First-principles data

| Compound | Space group | System | Functional | Remark | Highest Γ-point phonon frequency [1/cm] | measured |
|---|---|---|---|---|---|---|
| Cd4SSeTe2 | Pm, monoclinic | - | DFT-PBEsol | without LO-TO splitting | 260 | - |
| NaMgF3 | Pnma | - | DFT-PBEsol | without LO-TO splitting | 492 | - |
| Mg3SnO4 | Pm-3m, cubic | - | SevenNet-0 (machine-learned potential) | without LO-TO splitting | 271 | - |
| α-Ti | P63/mmc | - | DFT-PBE | without LO-TO splitting | 180 | - |
| delta′-NbN | P63/mmc, hexagonal | - | DFT-PBE | without LO-TO splitting | 639 | - |
| IrV2NbO8 | Cmmm, orthorhombic | - | SevenNet-0 (machine-learned potential) | without LO-TO splitting | 665 | - |
| Cd5S2SeTe2 | R3m, rhombohedral | - | Stillinger-Weber (force field) | without LO-TO splitting | 350 | - |
| Fe6AgNi | P-6m2 | - | MACE-MPA-0 (machine-learned potential) | without LO-TO splitting | 237 | - |
| 2H-PbI2 | - | -1.5% (0001) biaxial strain | PBE+D3(BJ) | without LO-TO splitting | 116 | PbI2 (layered hexagonal, P-3m1): highest zone-centre phonon 94.1 cm⁻¹ (film, 300 K, Raman) |
| Mg3ZrSn2O9 | P-3m1, trigonal | - | SevenNet-l3i5 (machine-learned potential) | without LO-TO splitting | 890 | - |
| Ru3Rh | Pm-3m, cubic | +1% (110) biaxial strain | DFT-PBE | without LO-TO splitting | 181 | - |
| Zn2SSe | P3m1, trigonal | - | DFT-PBE | without LO-TO splitting | 315 | - |
| Pb5STe4 | I4/mmm, tetragonal | - | PET-MAD-S 1.6 (machine-learned potential) | without LO-TO splitting | 178 | - |
| PtAl7 | R-3m, rhombohedral | - | EAM (force field) | doubtful: it relaxed to a cell whose proportions differ from the given one's by over 8%; without LO-TO splitting | 304 | - |
| rutile VO2 | - | - | DFT (LDA) | without LO-TO splitting | 722 | VO2 (low-temperature phase, P21/c): highest zone-centre phonon 710 cm⁻¹ (infrared-active, E perpendicular to a_m, infrared spectroscopy) |
| Zn3O2Te | Imm2, orthorhombic | - | MACE-MPA-0 (machine-learned potential) | without LO-TO splitting | 376 | - |
| Li2Fe2PAs | P4mm, tetragonal | - | SevenNet-0 (machine-learned potential) | without LO-TO splitting | 325 | - |
| Pb2TeS | P4/mmm, tetragonal | shear strain of +5.4% between the [110] and [001] directions | PET-OMAD-S (machine-learned potential) | without LO-TO splitting | 101 | - |
| AgHgN | P-6m2, hexagonal | - | DFT (LDA) | without LO-TO splitting | 628 | - |
| rock-salt TiN | Fm-3m | +0.75% uniaxial strain along [110] | DFT (LDA) | without LO-TO splitting | 556 | - |
| CsSnClI2 | Pmmm, orthorhombic | - | PBE+D3(BJ) | without LO-TO splitting | 120 | - |
| Al2ZrO5 | Cmcm, orthorhombic | - | MACE-MPA-0 (machine-learned potential) | without LO-TO splitting | 816 | - |
| SnGe2SiO8 | Cmmm, orthorhombic | uniaxial [100] strain of -0.5% | DFT-PBEsol | without LO-TO splitting | 835 | - |
| Sc3In2N5 | I4/mmm, tetragonal | - | PET-OMat-S (machine-learned potential) | without LO-TO splitting | 606 | - |
| zinc-blende CdSe | - | - | Stillinger-Weber (force field) | without LO-TO splitting | 260 | zone-centre TO phonon 169 cm⁻¹ (zincblende, 300 K) |
| CeOCl | P4/nmm, tetragonal | - | MACE-MPA-0 (machine-learned potential) | without LO-TO splitting | 367 | - |
| TiCo2Bi | Fm-3m, cubic | - | PET-OMat-S (machine-learned potential) | without LO-TO splitting | 176 | - |
| SiGe | Pmm2, orthorhombic | - | GFN1-xTB (tight binding) | without LO-TO splitting | 429 | Si0.5Ge0.5 (diamond-type random alloy, Fd-3m): highest zone-centre phonon 490 cm⁻¹ (film, 300 K, Raman scattering) |
| In2Ga3P5 | R3m, rhombohedral | at 6 gigapascals | PET-OMAD-S (machine-learned potential) | without LO-TO splitting | 399 | - |
| NaGa4 | I4/mmm | +1% uniaxial strain along [001] | AM05 | without LO-TO splitting | 242 | - |
| TiTaRuCu | P4mm, tetragonal | - | PET-OMat-S (machine-learned potential) | without LO-TO splitting | 279 | - |
| MgPbS2 | P4/mmm, tetragonal | - | PET-OMat-S (machine-learned potential) | without LO-TO splitting | 195 | - |